First-principles data

Experiment gives unstrained CrB2 (hexagonal C32 (AlB2-type), P6/mmm) an ordered moment of 0.5 μB (single crystal, for Cr, neutron scattering).
Task: estimate the LAK result for AlB2-type CrB<sub>2</sub> (applied [1-100]–[11-20] shear of +2.25%).
Answer: density of states within about 0.2 eV of the Fermi level 0.304 states/eV per atom, mean Fermi velocity 4.305 10⁵ m/s, spin polarisation near the Fermi level 55.54 %, largest spin moment on one atom 2.317 μB, energy relative to the unstrained cell 3.446 meV/atom and shear stress 6.041 GPa

Task: estimate the N12 result for hexagonal BaNiIn (#194).
Answer: density of states within about 0.2 eV of the Fermi level 0.778 states/eV per atom

Task: estimate the SCAN result for orthorhombic Ti<sub>2</sub>MoAl<sub>5</sub> (#47).
Answer: density of states within about 0.2 eV of the Fermi level 0.575 states/eV per atom

Task: estimate the MVS result for trigonal CsNaMoCl<sub>6</sub> (#149).
Answer: density of states within about 0.2 eV of the Fermi level 0.828 states/eV per atom, spin polarisation near the Fermi level 100 % and largest spin moment on one atom 1.790 μB

Task: estimate the r2SCAN meta-GGA result for cubic ScRhCu<sub>4</sub> (#216) (keeping the TiRhCu<sub>4</sub> lattice).
Answer: density of states within about 0.2 eV of the Fermi level 0.620 states/eV per atom, Drude plasma energy (mean over directions) 3.979 eV and resistivity times mean free path, ρλ (mean over directions) 12.44 10⁻¹⁶ Ω m²

Task: estimate the vdW-DF2 result for TaAu2Al (P63/mmc) (on the lattice of ZrAu2Al).
Answer: density of states within about 0.2 eV of the Fermi level 0.751 states/eV per atom

When Rh (Fm-3m) is measured, the product of resistivity and mean free path is 4.5 10⁻¹⁶ Ω m² (film, by Fuchs' model, Fuchs-Sondheimer fit of resistivity against thickness). When Rh (Fm-3m) at ambient pressure is measured, the plasma energy is 5.19 eV (from infrared Drude fit, optical).
Task: estimate the r2SCAN+rVV10 result for hcp Rh (#194) (under an applied pressure of 4 GPa).
Answer: density of states within about 0.2 eV of the Fermi level 1.569 states/eV per atom, Drude plasma energy (mean over directions) 8.658 eV, Drude plasma energy (in the basal plane) 8.124 eV, Drude plasma energy (along c) 9.639 eV, resistivity times mean free path, ρλ (mean over directions) 3.639 10⁻¹⁶ Ω m² and resistivity times mean free path, ρλ (in the basal plane) 4.462 10⁻¹⁶ Ω m²

Task: estimate the optPBE-vdW result for tetragonal CaZn<sub>2</sub>Al<sub>2</sub> (#123).
Answer: density of states within about 0.2 eV of the Fermi level 0.300 states/eV per atom

Q: What does WC give for tetragonal Ti<sub>3</sub>Pd<sub>5</sub> (#123)?
A: The density of states within about 0.2 eV of the Fermi level is 0.701 states/eV per atom.

Q: What does HSE06 hybrid DFT give for orthorhombic AuCu<sub>2</sub>Al (#47) (remark: doubtful: the k-mesh, or the interpolation on it, may be too coarse)?
A: The density of states within about 0.2 eV of the Fermi level is 0.242 states/eV per atom and the mean Fermi velocity is 11.64 10⁵ m/s.

Q: What does r2SCAN meta-GGA give for hexagonal MoPt (#187) (keeping the MoRu lattice)?
A: The density of states within about 0.2 eV of the Fermi level is 0.684 states/eV per atom, the mean Fermi velocity is 6.206 10⁵ m/s, the Drude plasma energy (mean over directions) is 7.391 eV, the Drude plasma energy (in the basal plane) is 7.595 eV, the Drude plasma energy (along c) is 6.965 eV and the resistivity times mean free path, ρλ (mean over directions) is 6.239 10⁻¹⁶ Ω m².

Q: What does r2SCAN meta-GGA give for hexagonal RhB (#187)?
A: The density of states within about 0.2 eV of the Fermi level is 0.301 states/eV per atom, the mean Fermi velocity is 3.219 10⁵ m/s, the Drude plasma energy (mean over directions) is 3.169 eV, the Drude plasma energy (in the basal plane) is 3.401 eV, the resistivity times mean free path, ρλ (mean over directions) is 18.18 10⁻¹⁶ Ω m² and the resistivity times mean free path, ρλ (in the basal plane) is 15.97 10⁻¹⁶ Ω m².

Task: estimate the vdW-DF-cx result for hexagonal YRuP (#189).
Answer: density of states within about 0.2 eV of the Fermi level 0.298 states/eV per atom

Q: What does AM05 give for cubic NbNi<sub>3</sub> (#221)?
A: The density of states within about 0.2 eV of the Fermi level is 1.978 states/eV per atom, the mean Fermi velocity is 1.552 10⁵ m/s, the spin polarisation near the Fermi level is 10.13 % and the largest spin moment on one atom is 0.118 μB.

Q: What does MS-PBEl give for CsCl-type CoAl (+1% biaxial strain parallel to (111))?
A: The density of states within about 0.2 eV of the Fermi level is 0.423 states/eV per atom, the mean Fermi velocity is 2.807 10⁵ m/s, the energy relative to the unstrained cell is 3.097 meV/atom and the mean in-plane stress, positive in tension is 4.406 GPa.

Task: estimate the rSCAN result for rhombohedral Hf<sub>2</sub>IrNi<sub>3</sub> (#166).
Answer: density of states within about 0.2 eV of the Fermi level 0.726 states/eV per atom

Q: What does DFT (PBEsol) give for cubic V<sub>3</sub>Mo<sub>5</sub> (#229)?
A: The density of states within about 0.2 eV of the Fermi level is 0.538 states/eV per atom, the shear modulus (Hill average) is 95.69 GPa, the Young's modulus (Hill average) is 255.1 GPa, the elastic constant C11 is 445.6 GPa, the elastic constant C12 is 158.8 GPa and the elastic constant C44 is 72.60 GPa.

Task: estimate the HSE06 hybrid DFT result for tetragonal In<sub>4</sub>PbS<sub>3</sub> (#139).
Answer: density of states within about 0.2 eV of the Fermi level 0.235 states/eV per atom

Task: estimate the optB88-vdW result for hexagonal Nb<sub>4</sub>AlC<sub>2</sub>P (#187).
Answer: density of states within about 0.2 eV of the Fermi level 0.395 states/eV per atom

Q: What does rVV10 give for tetragonal SrNb<sub>2</sub>Si<sub>2</sub>C (#123)?
A: The density of states within about 0.2 eV of the Fermi level is 0.508 states/eV per atom.

Q: What does vdW-DF-cx give for CdSe (Fm-3m) (-2.4% biaxial strain in the (110) plane)?
A: The density of states within about 0.2 eV of the Fermi level is 0.268 states/eV per atom, the mean Fermi velocity is 3.976 10⁵ m/s, the energy relative to the unstrained cell is 9.627 meV/atom and the mean in-plane stress, positive in tension is -2.957 GPa.

Task: estimate the DFT (PBEsol) result for orthorhombic CrRu<sub>5</sub> (#65).
Answer: density of states within about 0.2 eV of the Fermi level 1.194 states/eV per atom, shear modulus (Hill average) 175.3 GPa, Young's modulus (Hill average) 446.5 GPa, Poisson's ratio (Hill average) 0.274, longitudinal speed of sound in a polycrystal 6.908 km/s and transverse speed of sound in a polycrystal 3.856 km/s

Q: What does AM05 give for orthorhombic MnPt<sub>5</sub> (#65)?
A: The density of states within about 0.2 eV of the Fermi level is 1.087 states/eV per atom, the spin polarisation near the Fermi level is 21.26 % and the largest spin moment on one atom is 3.685 μB.

Task: estimate the rVV10 result for trigonal ZrWSe<sub>2</sub>Te<sub>2</sub> (#156).
Answer: density of states within about 0.2 eV of the Fermi level 0.362 states/eV per atom, shear modulus (Hill average) 22.18 GPa, Young's modulus (Hill average) 55.26 GPa, elastic constant C11 87.09 GPa, elastic constant C12 19.17 GPa and elastic constant C13 19.32 GPa

Q: What does MS2 give for Ca4CuZn (P4/mmm) (on the lattice of Ca4AuZn)?
A: The density of states within about 0.2 eV of the Fermi level is 0.929 states/eV per atom.

Task: estimate the DFT (PBEsol) result for orthorhombic WMo<sub>2</sub>Pt (#40) (keeping the TiMo<sub>2</sub>Pt lattice).
Answer: density of states within about 0.2 eV of the Fermi level 0.915 states/eV per atom

Task: estimate the N12 result for trigonal Hf<sub>2</sub>O (#164) (keeping the Ti<sub>2</sub>O lattice).
Answer: density of states within about 0.2 eV of the Fermi level 0.215 states/eV per atom and mean Fermi velocity 6.647 10⁵ m/s

Task: estimate the vdW-DF result for cubic HfFeIrIn (#216).
Answer: density of states within about 0.2 eV of the Fermi level 0.317 states/eV per atom and mean Fermi velocity 2.188 10⁵ m/s

Task: estimate the r2SCAN meta-GGA result for hexagonal TiBiS<sub>2</sub> (#187).
Answer: density of states within about 0.2 eV of the Fermi level 0.279 states/eV per atom, mean Fermi velocity 7.151 10⁵ m/s, spin polarisation near the Fermi level 3.81 % and largest spin moment on one atom 0.696 μB

Q: What does DFT (PBEsol) give for orthorhombic LaMg (#74) (keeping the LaIn lattice)?
A: The density of states within about 0.2 eV of the Fermi level is 1.043 states/eV per atom, the mean Fermi velocity is 2.965 10⁵ m/s, the Drude plasma energy (mean over directions) is 3.380 eV and the resistivity times mean free path, ρλ (mean over directions) is 16.16 10⁻¹⁶ Ω m².

Q: What does AM05 give for tetragonal La<sub>3</sub>CaMg<sub>2</sub> (#123)?
A: The density of states within about 0.2 eV of the Fermi level is 0.900 states/eV per atom.

Task: estimate the HSE06 hybrid DFT result for Ca2P (Pnnm).
Answer: density of states within about 0.2 eV of the Fermi level 0.643 states/eV per atom